DFT results

Compound  Space group  Case  Method  Remark  Result  measured
hexagonal HfRuGa  P6̄2m, #189  (101̄0) surface  PBEsol  -  surface energy γ 2.38 J/m^2  -
Ti₂AlC MAX phase  P6₃/mmc, #194  (101̄0) surface  PBEsol  -  surface energy γ 2.22 J/m^2  -
InSb2Te  P4/mmm  (210) surface  LDA  -  workfunction 4.49 eV  -
triclinic SrWN₃  P1, #1  -  r2SCAN  -  calculated direct band gap 1.55 eV  -
SrPd2Zn2  I4/mmm  (112) surface  r2SCAN  -  workfunction 3.49 eV  -
Rh  Fm-3m  -  r2SCAN  -  theoretical density 12.45 g/cc; energy above the convex hull of competing phases 1 meV/atom; crystal binding energy relative to isolated atoms 5.42 eV atom⁻¹; electronic density of states at the Fermi level N(E_F) 1.24 per eV per atom  density 12.42 g/cm³ (initial density of shock-test samples), cohesive energy 133.1 kcal/mol (heat of atomization)
HfSiTe  P4/nmm  -  optB86b-vdW  -  atomic volume 21.8 Å³ per atom  volume 21.84 Å³/atom (diffraction)
Ca6ZrSe8  Fm-3m  -  r2SCAN  -  E_form -2.17 eV atom⁻¹  -
cubic ordered Mg₀.₁₂₅Cd₀.₈₇₅Te  F4̄3m, #216  -  r2SCAN+rVV10  -  E_form -0.58 eV atom⁻¹  -
Fe8Ir  I4/mmm  (100) surface  r2SCAN  -  workfunction 3.71 eV  -
monoclinic Sc₂Ti₃Si₄  P2₁/c, #14  -  r2SCAN  -  bulk resistivity at room temperature 64.6 μΩ-cm  -
monoclinic Cu₂Al₂SeS₃  C2, #5  -  r2SCAN  -  lattice contribution to the thermal conductivity at 300 K, maximized over direction (Boltzmann equation, r2SCAN functional) 6.32 W/mK  -
orthorhombic molybdenum hexafluoride (MoF₆)  Pnma, #62  (111) surface  r2SCAN+rVV10  -  surface energy γ 0.13 J/m^2  -
tetragonal Na₂CaP₄O₁₂  P4/nbm, #125  -  PBE0, of the electrons alone, at long wavelengths  -  n_max − n_min 0.041; n 1.555  -
triclinic KSnO₂  P1̄, #2  -  Boltzmann equation in r2SCAN+rVV10  -  relative coherence contribution to the lattice thermal conductivity at 300 K (BTE, r2SCAN) 9.26 %; max-to-min anisotropy ratio of the phonon thermal conductivity at 300 K from r²SCAN BTE calculations 3.26; lowest principal lattice thermal conductivity at 300 K from the phonon Boltzmann equation with r2SCAN force constants 1.29 W/mK; mean fractional phonon linewidth at T = 300 K from r²SCAN Boltzmann transport calculations 2.65 %; r²SCAN+rVV10 κ_l,avg at T = 300 K 2.39 W/mK  -
rhombohedral HfTaC₂  R3̄m, #166  -  linear response in r2SCAN  -  electron-phonon coupling constant λ (r2SCAN) 0.58  -
tetragonal Nb₄CrSi₃  I4/mcm, #140  -  r2SCAN  -  theoretical density 6.89 g/cc; energy above the convex hull of competing phases 2 meV/atom; crystal binding energy relative to isolated atoms 6.02 eV atom⁻¹; electronic density of states at the Fermi level N(E_F) 0.40 per eV per atom  -
Zr3AuS  Cmcm  temperature: 300, mass of: Au, mass: 91.2  Boltzmann equation in r2SCAN+rVV10, with Au's mass set to 91.2  without scattering by electrons; metallic, and in good metals electrons carry most of the heat; the lattice part leaves out scattering by electrons, so may be too high  phonon thermal conductivity along the b axis at T = 300 K from r²SCAN Boltzmann transport calculations with the mass of one atomic species modified 2.57 W/mK; c-axis lattice thermal conductivity at 300 K from the Boltzmann transport equation in r2SCAN with the atomic mass of one element altered 4.79 W/mK  -
double perovskite LiLa₂SbO₆  -  -  HSE06  -  maximum directional lattice thermal conductivity κ_lat at T = 300 K (BTE with HSE06 force constants) 2.58 W/mK  -
tetragonal ordered Hg₀.₂₅Cd₀.₇₅Te  I4̄2m, #121  -  HSE06  -  atomic volume 35.3 Å³ per atom  -
triclinic CeHf₇O₁₆  P1̄, #2  -  r2SCAN  -  bulk modulus B_0 207 GPa  -
trigonal SrMg₂Bi₂  P3̄m1, #164  -  r2SCAN+rVV10  -  E_form -0.75 eV atom⁻¹  -
orthorhombic Hf₂AlSi₂  Immm, #71  -  r2SCAN  -  total magnetic moment per atom 0.00 μB/atom  -
corundum-type indium(III) sulfide  -  start: r²SCAN, carriers: holes  G₀W₀@r2SCAN, with spin-orbit coupling where it matters, averaged at 300 K, over all directions  -  ⟨m_h*⟩ (G₀W₀) 0.90 m₀  -
Ba2CuTeO6  I4/mmm  -  r2SCAN+U  -  frequency of the lowest-lying optic mode at the zone centre 54 1/cm  -
cubic TaGe  P2₁3, #198  -  r2SCAN  -  total magnetic moment per atom 0.00 μB/atom  -
Pd2HfIn  Fm-3m  -  r2SCAN  -  bulk modulus B_0 160 GPa  -
monoclinic Sc₃Zr₂N₄  C2/m, #12  -  PBEsol  -  resistivity of a square wire of width 8 nm at 300 K 53.9 μΩ-cm  -
Ba2AgInO4  P4/mbm  temperature: 600, bands: hse06, carriers: holes, doping: 19  strained cells' levels (r2SCAN, without spin-orbit coupling)  -  deformation potential E_def of the valence band 2.0 eV  -
orthorhombic YCrB₄  Pbam, #55  temperature: 300  Boltzmann equation in PBEsol  -  PBEsol-BTE average phonon linewidth normalized by frequency at 300 K 0.31 %; fraction of lattice thermal conductivity due to wave-like tunneling at 300 K from the Boltzmann transport equation with PBEsol 0.48 %  -
hexagonal ScMnGe  P6̄2m, #189  -  r2SCAN  -  atomic volume 17.3 Å³ per atom  -
orthorhombic Cr₅O₁₂  Pbcn, #60  -  r2SCAN+U  -  maximum atomic magnetic moment μ_max 2.33 μ_B; magnetic polarization J 0.00 T; energy by which FM order is favored over the best competing order -12 meV per magnetic atom  -